- CuBi in P6₃/mmc: PBEsol average volume per atom 21.0 Å^3/atom
- SnC in P6̄m2: MACE-MPA-0 (machine-learned potential) average volume per atom 14.0 Å^3/atom
- FeCoBaAs₂ in I4̄m2, -1% biaxial strain in the (001) plane: MACE-MPA-0 (machine-learned potential) average volume per atom 19.7 Å^3/atom
- CdHgZn2Se4 in P3m1, P3m1 order with 10% unlike pairs: PBEsol average volume per atom 25.4 Å^3/atom
- HfTi5N6 in P-1, -1.2% biaxial strain in the (100) plane: r2SCAN average volume per atom 9.7 Å^3/atom
- alpha-quartz SiO₂ in P3₂21: LDA average volume per atom 11.7 Å^3/atom [lab value: volume = 12.56 Å³/atom (diffraction)]
- Ni₃Pd₂PtRu₂ in Pmm2: PBEsol average volume per atom 12.8 Å^3/atom
- La2NiInSb4 in P-4m2: r2SCAN average volume per atom 26.4 Å^3/atom